## tetragonal MoFeO4 [#113]
r²SCAN+U results
largest site-resolved magnetic moment: 3.95 μ_B
μ0M: 0.00 T
energy of the lowest non-ferromagnetic order relative to the ferromagnetic state: -107 meV per magnetic atom

## tetragonal Mn5B2P [#140]
DFT (r2SCAN) results
largest site-resolved magnetic moment: 2.37 μ_B
μ0M: 1.54 T
absolute DOS spin polarization at EF: 60 %
energy of the lowest non-ferromagnetic order relative to the ferromagnetic state: 36 meV per magnetic atom
lab value: saturation moment per atom = 0.6675 μB (polycrystal, 5 K, SQUID magnetometry)

## triclinic GaFeBaSe4 [#1]
r²SCAN+rVV10 results
largest site-resolved magnetic moment: 3.48 μ_B
μ0M: 0.00 T

## tetragonal Fe2F7 [#139]
r²SCAN+U results
largest site-resolved magnetic moment: 4.09 μ_B
μ0M: 0.00 T
energy of the lowest non-ferromagnetic order relative to the ferromagnetic state: -157 meV per magnetic atom

## orthorhombic Ti3K2F11 [#38]
r²SCAN+U results
largest site-resolved magnetic moment: 0.70 μ_B
μ0M: 0.00 T
energy of the lowest non-ferromagnetic order relative to the ferromagnetic state: -14.4 meV per magnetic atom

## CrRuP [P-62m]
DFT-PBE results
largest site-resolved magnetic moment: 2.40 μ_B
μ0M: 0.25 T
absolute DOS spin polarization at EF: 1 %
energy of the lowest non-ferromagnetic order relative to the ferromagnetic state: -135 meV per magnetic atom

## D03 Fe3Ga [Fm-3m]
DFT (r2SCAN) results
largest site-resolved magnetic moment: 2.71 μ_B
μ0M: 1.84 T
absolute DOS spin polarization at EF: 72 %
energy of the lowest non-ferromagnetic order relative to the ferromagnetic state: 113 meV per magnetic atom
lab value: ordered moment = 1.5 μB (for Fe, 298 K, site A)

## monoclinic Co3ReZr2 [#12]
DFT (r2SCAN) results
largest site-resolved magnetic moment: 1.54 μ_B
μ0M: 0.20 T
absolute DOS spin polarization at EF: 7 %
energy of the lowest non-ferromagnetic order relative to the ferromagnetic state: -5 meV per magnetic atom

## monoclinic MnNa3Cl6 [#14]
r²SCAN+U results
remark: the magnetic order is undecided
largest site-resolved magnetic moment: 3.79 μ_B
μ0M: 0.20 T
energy of the lowest non-ferromagnetic order relative to the ferromagnetic state: 0.0 meV per magnetic atom

## cubic GaBeMn2 [#225]
DFT (r2SCAN) results
largest site-resolved magnetic moment: 3.42 μ_B
μ0M: 1.56 T
absolute DOS spin polarization at EF: 11 %
energy of the lowest non-ferromagnetic order relative to the ferromagnetic state: 105 meV per magnetic atom

## Na2Ti2Sb2O [I4/mmm]
DFT (r2SCAN) results
largest site-resolved magnetic moment: 0.57 μ_B
μ0M: 0.00 T
absolute DOS spin polarization at EF: 0.0 %
energy of the lowest non-ferromagnetic order relative to the ferromagnetic state: -27.7 meV per magnetic atom

## cubic Ru3V4Ge [#229]
DFT (r2SCAN) results
largest site-resolved magnetic moment: 1.30 μ_B
μ0M: 0.59 T
absolute DOS spin polarization at EF: 65 %
energy of the lowest non-ferromagnetic order relative to the ferromagnetic state: 76 meV per magnetic atom

## orthorhombic VAl2O4 [#74]
r²SCAN+U results
largest site-resolved magnetic moment: 2.13 μ_B
μ0M: 0.00 T
energy of the lowest non-ferromagnetic order relative to the ferromagnetic state: -228.4 meV per magnetic atom

## tetragonal TcEuO3 [#140]
DFT (r2SCAN) results
remark: the magnetic order is undecided
largest site-resolved magnetic moment: 6.62 μ_B
μ0M: 0.00 T
absolute DOS spin polarization at EF: 0.0 %
energy of the lowest non-ferromagnetic order relative to the ferromagnetic state: -113 meV per magnetic atom

## orthorhombic AlFeMnO4 [#74]
DFT (r2SCAN) results
largest site-resolved magnetic moment: 3.86 μ_B
μ0M: 0.00 T
energy of the lowest non-ferromagnetic order relative to the ferromagnetic state: -207 meV per magnetic atom

## EuAuIn4 [Cmcm]
DFT (r2SCAN) results
largest site-resolved magnetic moment: 6.87 μ_B
μ0M: 0.00 T
absolute DOS spin polarization at EF: 0.0 %
energy of the lowest non-ferromagnetic order relative to the ferromagnetic state: -6 meV per magnetic atom